MACE-MPA-0 (machine-learned potential) gives scheelite-type CaMoO4 (#88) a volume of 13.8 A^3/atom. Measurements on it find a volume of 12.98 Å³/atom (diffraction). PBEsol predicts that hcp Ag (#194) has a volume of 16.7 A^3/atom. Experimentally, it has a volume of 17.81 Å³/atom (diffraction). PBEsol gives Cu2GeSe4 (#121) a volume of 21.6 A^3/atom. r²SCAN gives SrCu2Sb2 (#129) a volume of 22.4 A^3/atom. LDA predicts that CaMgCo4O8 (#38) has a volume of 8.6 A^3/atom. rigid-ion Morse (force field) predicts that Ba2ZrTiO6 (P4mm) (remark: doubtful) has a volume of 13.8 A^3/atom. WC predicts that HfTiV2O8 (P1) (remark: doubtful) has a volume of 10.3 A^3/atom. PBEsol+D3 predicts that LiCuS (#131) has a volume of 13.5 A^3/atom. rigid-ion Morse (force field) predicts that pyrite-type SnO2 (#205) has a volume of 11.1 A^3/atom. As measured, SnO2 (P42/mnm) has a volume of 11.97 Å³/atom (diffraction). PBE gives rocksalt NiO (remark: not the ground state; doubtful) a volume of 9.4 A^3/atom. As measured, it has a volume of 9.12 Å³/atom (diffraction). WC gives B2 CoAl a volume of 11.3 A^3/atom. LDA gives ferroelectric LiNbO3 (#161) a volume of 10.2 A^3/atom. As measured, it has a volume of 10.62 Å³/atom (diffraction). PBEsol gives MnVC2 (P-6m2) a volume of 8.2 A^3/atom. LDA predicts that MgCdHgZnTe4 (#82) has a volume of 31.4 A^3/atom. PBEsol predicts that Ta3Si2Ge4 (C2) has a volume of 15.3 A^3/atom. SevenNet-l3i5 (machine-learned potential) gives ScInSi2O7 (#5) a volume of 12.1 A^3/atom. r2SCAN+rVV10 gives ScLaBiFeO6 (R3) (remark: not the ground state) a volume of 12.8 A^3/atom. PET-OMat-S (machine-learned potential) gives SrAlGa3 (#119) a volume of 21.7 A^3/atom. PBEsol gives MoWSi4 (#65) a volume of 13.4 A^3/atom. PBE predicts that In3Al3SbP2As3 (#157) has a volume of 26.3 A^3/atom. PET-MAD-S 1.6 (machine-learned potential) gives AlGaN2 (#156) a volume of 10.9 A^3/atom. SevenNet-0+D3(BJ) (machine-learned potential) gives Li2TaNbO6 (#38) a volume of 14.2 A^3/atom. PBEsol gives TaMo (#65) a volume of 16.4 A^3/atom. LDA predicts that CoNiSi4 (#12) has a volume of 12.5 A^3/atom. PBEsol gives HfTiO4 (#4) a volume of 10.5 A^3/atom. BLYP predicts that α-Sn has a volume of 39.7 A^3/atom. Experiment gives it a volume of 34.19 Å³/atom (diffraction). PBEsol gives rocksalt CdS a volume of 19.6 A^3/atom. Experimentally, CdS (F-43m) has a volume of 24.81 Å³/atom (diffraction). PBEsol predicts that Tl3SiF7 (#127) has a volume of 16.3 A^3/atom. PBEsol gives Na3AsS4 (#217) a volume of 21.3 A^3/atom. PBEsol predicts that GeSc2Te4 (#119) has a volume of 27.9 A^3/atom. MACE-MPA-0 (machine-learned potential) gives MgZn5O6 (#157) a volume of 12.4 A^3/atom. PET-MAD-S 1.6 (machine-learned potential) predicts that SiO2 (#33) has a volume of 14.7 A^3/atom. Experiment gives SiO2 (P3221) a volume of 12.58 Å³/atom (298 K, diffraction).